* Hf6CO2 (P-31m): PBEsol min. optical phonon freq. at Γ (imag. as negative) 88.64 1/cm
* LaCdPS (R-3m), on the lattice of LaZnPS: HSE06 calculated VBM–CBM gap 1.80 eV
* C16H12N8Te2 (P-1): r2SCAN+D3(BJ)-ATM volume 11.3 Å³/atom
* ordered YFe4Si0.5Ge0.5 (Immm): PET-OMat-S (machine-learned potential) G_VRH 72.87 GPa, VRH Young's modulus 178.6 GPa, Hill-averaged Poisson ratio 0.226, polycrystalline longitudinal sound velocity 5.417 km/s, transverse acoustic velocity vT in polycrystalline form 3.225 km/s, θD from elastic constants 437.7 K
* Cs3SF (Pm-3m): HSE06 calculated VBM–CBM gap 2.93 eV
* TaCu2 (I4/mmm): r2SCAN (remark: doubtful) lattice parameter c 10.61 angstrom
* Hf7AlC2N2 (Pmm2), at 8 GPa: PBEsol density of states within about 0.4 eV of the Fermi energy 0.475 states/eV per atom
* ordered Ba0.5Ca0.5HfO3 (Pmm2): vdW-DF-cx me* 0.59 m_e
* Ir2Co8Ni (C2/m): PBEsol magnetic moment per atom 1.22 Bohr magnetons per atom
* PbSiP2 (P3m1): PBEsol volume 26.1 Å³/atom
* Mn3Co2PtCu2 (Fmm2): r2SCAN (remark: doubtful: it relaxed to a cell whose proportions differ from the given one's by over 8%) density of states within about 0.4 eV of the Fermi energy 0.596 states/eV per atom, maximum local spin moment 3.962 Bohr magnetons
* YHf2NbO8 (I-4m2): MACE-MPA-0+D3(BJ) (machine-learned potential) volume 13.8 Å³/atom
* C6H8F4Hg2N2 (P-1): HSE06+D3(BJ) (remark: without LO-TO splitting) maximum zone-center phonon frequency (no LO-TO splitting) 3246 1/cm
* PdNi3S4 (P-43m): WC (remark: doubtful: it includes the strain energy of another functional's geometry) E_f -0.23 eV per atom
* NaHgTe (C2/m): PBEsol calculated direct band gap 0.950 eV
* CdHg2S2Se (R3m), -1.5% biaxial strain in the (0001) plane: PBEsol volume 26.0 Å³/atom
* Pd4InSn2Sb (Pmm2): PET-OMat-S (machine-learned potential) min. optical phonon freq. at Γ (imag. as negative) 31.23 1/cm
* Ba2Pt4Sn3Bi (P-4m2): PET-OMat-S (machine-learned potential) E_f -0.74 eV per atom
* ScPtNS (P4/mmm): PET-OMat-S (machine-learned potential) bulk elastic modulus 155 GPa
* Li2TiBr6 (P-31m): HSE06+D3(BJ) calculated VBM–CBM gap 2.57 eV
* Nb6AgHg3 (Amm2): r2SCAN+SOC calculated VBM–CBM gap 0.00 eV
* CdInSbSe (R3m): rMS-RPBEl volume 32.9 Å³/atom
* AgGaS2 (R-3m), +2.25% shear strain between [11-20] and [1-100]: r2SCAN+rVV10 directionally averaged hole effective mass (harmonic mean) 0.564 m_e, energy relative to the unstrained structure 1.161 meV/atom, shear stress component 0.824 GPa
* Y2Cu2In (P4/mbm): optB88-vdW density of states within about 0.2 eV of the Fermi energy 0.809 states/eV per atom
* FePtPd3Ni3 (Pmm2): SevenNet-0 (machine-learned potential) E_f 0.00 eV per atom
* CsHg4Bi3 (P4/mmm): LDA calculated VBM–CBM gap 0.00 eV
* Rb4CsH5 (R-3m): PBEsol (remark: doubtful) me* 0.50 m_e
* CdClI (C2/m): r2SCAN+rVV10 volume 30.5 Å³/atom
* Sc5Co (C2/m): r2SCAN calculated VBM–CBM gap 0.00 eV
* Mo3Cr2 (P4/mmm): MN12-SX density of states within about 0.2 eV of the Fermi energy 0.231 states/eV per atom
* C18H12ClN3O3 (P-1), at p = 2 GPa: rVV10 volume 9.0 Å³/atom; vs lab value: C18H12ClN3O3 (P-1) at ambient pressure: volume = 10.51 Å³/atom (293 K, diffraction)
* InBi (indium bismuthide) (P42/mnm): B1WC (remark: doubtful: the run may have ended in a false, metastable or unconverged electronic or spin state) calculated VBM–CBM gap 0.31 eV